Sn3Pb4S5Se2 (Cm) | GAM | computed widest gap near the Fermi level 0.233 eV | computed gap between filled and empty levels 0.233 eV
zinc oxide (ZnO) (R3m) | HSE06 | computed widest gap near the Fermi level 2.473 eV | computed gap between filled and empty levels 2.473 eV [experimental value: ZnO (phase not stated): band gap = 3.37 eV (bulk literature value)]
alpha-Bi8K2Se13 | vdW-DF3-opt1 | computed widest gap near the Fermi level 0.780 eV | computed gap between filled and empty levels 0.780 eV [experimental value: Bi8K2Se13 (β, P21/m): optical gap = 0.54 eV (approximate value, optical)]
ε-indium monoselenide (P-6m2), Re substitutional on Se (site 1 of 2), 1 out of 16 | HSE06 | computed widest gap near the Fermi level 0.721 eV | computed gap between filled and empty levels 0.721 eV | net spin moment of the cell 3 μB | largest spin moment on one atom 2.593 μB [experimental value: undoped InSe (P-6m2): band gap = 1.31 eV (4 K, near-band-edge photoluminescence peak)]
HgTeSe2, Sb substitutional on Se in a sheet, 1 out of 24 | HSE06 | computed widest gap near the Fermi level 1.700 eV | computed gap between filled and empty levels 0.379 eV | net spin moment of the cell 1 μB | largest spin moment on one atom 0.127 μB
aluminum tetraoxycarbide (Al4CO4) (Cmc21), Pb substitutional on Al (site 3 of 3), 12.5% Pb-doped | r²SCAN (remark: doubtful) | computed widest gap near the Fermi level 1.429 eV
rhombohedral lithium niobate (R3c), Cd substitutional on Nb, 1 out of 8 | HSE06 | computed widest gap near the Fermi level 2.182 eV | computed gap between filled and empty levels 2.182 eV | net spin moment of the cell 3 μB | largest spin moment on one atom 0.808 μB [experimental value: undoped LiNbO3 (R3c): band gap = 4.0 eV (approximate value)]
Cu2Al2SSe3 (C2), Te substituting for Se (site 2 of 2), 1 in 18 | HSE06 | computed widest gap near the Fermi level 2.408 eV | computed gap between filled and empty levels 2.408 eV
Na2MgSnSe4 (I-4), Pb substituting for Na (site 1 of 2), 1 in 8 | HSE06 | computed widest gap near the Fermi level 1.942 eV | computed gap between filled and empty levels 0.000 eV
alpha-AgGaO2 (R-3m) | TPSSh | computed widest gap near the Fermi level 1.498 eV | computed gap between filled and empty levels 1.498 eV [experimental value: band gap = 2.38 eV (α, delafossite)]
Ga5InP2As4 (Pmm2), Cd substitutional on Ga (site 1 of 5), 1 out of 10 | r²SCAN | computed widest gap near the Fermi level 0.886 eV | computed gap between filled and empty levels 0.000 eV
strontium niobium nitride Sr2NbN3 (C2/c), Si substitutional on N (site 3 of 4), 1 out of 12 | HSE06 | computed widest gap near the Fermi level 0.979 eV | computed gap between filled and empty levels 0.979 eV | net spin moment of the cell 1 μB | largest spin moment on one atom 0.306 μB
AgGeAsO5 (C2/c), neutral Ge vacancy, 32-atom cell | DD-RSH-CAM (remark: doubtful) | computed widest gap near the Fermi level 3.441 eV
chalcopyrite-type zinc tin antimonide | HSE06 (remark: doubtful: the result may owe much to the strain of another method's geometry) | computed widest gap near the Fermi level 0.383 eV | computed gap between filled and empty levels 0.383 eV [experimental value: band gap = 0.4 eV]
potassium sodium lithium telluride K2NaLiTe2 (P-4m2), neutral Li on the Na site, 48-atom host supercell | HSE06 | computed widest gap near the Fermi level 3.023 eV | computed gap between filled and empty levels 3.023 eV
Mo2TiS5Se, I substitutional on S (site 1 of 5) in a sheet, 1 out of 15 | LDA | computed widest gap near the Fermi level 0.754 eV | computed gap between filled and empty levels 0.000 eV
Al3InAs2Sb2 (Cm), Hg substitutional on In, 1 out of 4 | GGA-PBEsol | computed widest gap near the Fermi level 0.417 eV | computed gap between filled and empty levels 0.000 eV
Y2C3N6 (R-3c) | r²SCAN | computed widest gap near the Fermi level 4.401 eV | computed gap between filled and empty levels 4.401 eV
perovskite zinc metagermanate (Pnma), Cd substitutional on Zn, 1 out of 8 | HSE06 | computed widest gap near the Fermi level 3.770 eV | computed gap between filled and empty levels 3.770 eV
alpha-cristobalite silica, Ir substitutional on Si, 1 out of 8 | HSE06 | computed widest gap near the Fermi level 2.811 eV | computed gap between filled and empty levels 2.811 eV | net spin moment of the cell 3 μB [experimental value: undoped SiO2 (phase not stated): band gap = 9.0 eV (indirect)]
sodium peroxide (NaO) (P63/mmc), neutral interstitial Cu atom, 32-atom host supercell | HSE06 | computed widest gap near the Fermi level 2.351 eV | computed gap between filled and empty levels 1.107 eV | net spin moment of the cell 1 μB | largest spin moment on one atom 0.373 μB
In2Ni2La6SbS13 (P3) | HSE06 (remark: not the ground state; doubtful: the run may have ended in a false, metastable or unconverged electronic or spin state) | computed widest gap near the Fermi level 1.367 eV | computed gap between filled and empty levels 0.000 eV
magnesium mercury zinc selenide Mg2HgZn2Se5 (Cm), neutral Se vacancy defect (next to 3 Hg and 1 Mg), 30-atom host supercell | r2SCAN+D4 | computed widest gap near the Fermi level 1.353 eV | computed gap between filled and empty levels 1.353 eV
SnZn2SiN4 (I-4), Bi substitutional on Sn, 1 out of 5 | HSE06 | computed widest gap near the Fermi level 1.182 eV | computed gap between filled and empty levels 0.634 eV | net spin moment of the cell 1 μB | largest spin moment on one atom 0.177 μB